Computed values

GGA-PBEsol gives the Pt-In-Sn compound Pt4InSn7 [P-43m] an atomic volume of 22.2 Å³ per atom.
PET-OMat-S (machine-learned potential) predicts that GaAl2P2Sb [I-4m2] has an atomic volume of 23.7 Å³ per atom.
r2SCAN+D3(BJ) gives MgAl2Se4 [I-42m] an atomic volume of 24.8 Å³ per atom.
PET-MAD-S 1.6 (machine-learned potential) predicts that AgCs2AlF6 [Fm-3m] has an atomic volume of 16.4 Å³ per atom.
r2SCAN+rVV10 predicts that ordered MnGeS0.5Te1.5 [R3m] (remark: not the ground state) has an atomic volume of 23.7 Å³ per atom.
r2SCAN+D4 gives ordered Mg0.2Cd0.2Zn0.6S [R3m] (ε_biax = -2% in the (0001) plane) an atomic volume of 20.5 Å³ per atom.
HISS gives In2Ge2S7 [C2/m] (remark: doubtful: it relaxed to a cell whose proportions differ from the given one's by over 8%) an atomic volume of 24.0 Å³ per atom.
HISS+SOC gives the Sr-Pd-Au compound SrPdAu4 [P-6m2] an atomic volume of 20.6 Å³ per atom.
GGA-PBEsol predicts that ordered Cd0.5Zn0.5S0.5Se0.5 [R3m] (under uniaxial strain of -4.5% in the [0001] direction) has an atomic volume of 23.1 Å³ per atom.
Experiment gives GdCo3B2 (P6/mmm) a volume of 11.29 Å³/atom (diffraction). LDA+U predicts that the gadolinium cobalt boride GdCo3B2 [P6/mmm] has an atomic volume of 10.4 Å³ per atom.
Experiment gives YIn (Pm-3m) a volume of 27.65 Å³/atom (diffraction). r²SCAN predicts that B2 YIn [Pm-3m] has an atomic volume of 26.5 Å³ per atom.
As measured, CuGaS2 (I-42d) has a volume of 18.75 Å³/atom (diffraction). r2SCAN+SOC predicts that chalcopyrite copper gallium sulfide [I-42d] has an atomic volume of 18.6 Å³ per atom.